{"compound": "TiZrC2", "space_group": "P4/mmm", "method": "GGA-PBEsol", "second-order elastic constant C13 [GPa]": 107.8, "second-order elastic constant C33 [GPa]": 518.5, "second-order elastic constant C44 [GPa]": 161.2, "Poisson's ratio (Voigt–Reuss–Hill average)": 0.210, "longitudinal sound speed in the polycrystalline material [km/s]": 8.953, "polycrystalline transverse sound velocity [km/s]": 5.422}
{"compound": "In2Ga2AlSb5", "space_group": "Imm2", "system": "+3% biaxial strain in the (001) plane, other dimensions held", "method": "GGA-PBE", "average in-plane stress (tensile positive) [GPa]": 2.464}
{"compound": "Al2AsB3N4", "space_group": "Cm, No. 8", "method": "PET-OMAD-S (machine-learned potential)", "lowest zone-center optical phonon frequency (negative if imaginary) [cm⁻¹]": 127.0}
{"compound": "NbO8TiZr2", "space_group": "C222, No. 21", "method": "MACE-MPA-0 (machine-learned potential)", "formation energy per atom [eV atom⁻¹]": -3.18}
{"compound": "Cd2AsBr", "space_group": "P-6m2", "method": "PET-OMat-S (machine-learned potential)", "formation energy per atom [eV atom⁻¹]": -0.27}
{"compound": "alpha-sodium disulfide", "space_group": "P-62m, No. 189", "method": "PET-OMat-S (machine-learned potential)", "mean atomic volume [Å3/atom]": 22.9, "experiment": "NaS (R-3m): volume = 26.23 Å³/atom (diffraction)"}
{"compound": "LaGa2BO6", "space_group": "R32", "method": "MACE-MPA-0 (machine-learned potential)", "lowest zone-center optical phonon frequency (negative if imaginary) [cm⁻¹]": -31.30}
{"compound": "GaP (gallium phosphide)", "space_group": "R-3m, No. 166", "system": "+2% biaxial strain in the (11-20) plane", "method": "AM05", "mean atomic volume [Å3/atom]": 21.3, "experiment": "unstrained GaP (F-43m): volume = 20.24 Å³/atom (diffraction)"}